First-principles data

At the SevenNet-l3i5 (machine-learned potential) level, SrSbP (space group P4/nmm) shows an atomic volume of 29.2 Å^3/atom.

At the DFT-PBE level, Rb₇VPAs₃ (space group #31) shows an atomic volume of 36.5 Å^3/atom.

Measurements on PbZrO3 (Pbam) find a volume of 14.27 Å³/atom (100 K, diffraction). At the DFT-PBEsol level, cubic PbZrO3 (space group Pm-3m) shows an atomic volume of 14.2 Å^3/atom.

According to MACE-MPA-0 (machine-learned potential), ReMn3Zn4 (space group P4/mmm) has an atomic volume of 13.9 Å^3/atom.

At the DFT-r2SCAN level, Nb₄TaN₅ (space group #139) shows an atomic volume of 10.8 Å^3/atom.

At the PET-MAD-S 1.6 (machine-learned potential) level, Cd₅SSe₂Te₂ (space group #44) shows an atomic volume of 24.5 Å^3/atom.

At the revPBE level, Co₃PdGeSi₃ (space group #6) shows an atomic volume of 13.2 Å^3/atom.

According to SevenNet-0 (machine-learned potential), Hf2ZrGeO8 (space group Amm2) has an atomic volume of 11.4 Å^3/atom.

In experiments on SnO (P4/nmm), the volume is 18.13 Å³/atom (296 K, diffraction). At the PBE+D3(BJ) level, alpha-SnO (space group P4/nmm) shows an atomic volume of 17.5 Å^3/atom.

At the DFT-r2SCAN level, Sc2TaVO8 (space group I-4) shows an atomic volume of 10.7 Å^3/atom.

According to Tersoff (force field), GeSi3 (space group R3m) (+2.4% uniaxial strain along [0001]) has an atomic volume of 20.9 Å^3/atom.

In experiments on LiNiPO4 (Pnma), the volume is 9.81 Å³/atom (diffraction). At the DFT-PBEsol level, olivine-type LiNiPO₄ (remark: not the ground state) shows an atomic volume of 9.7 Å^3/atom.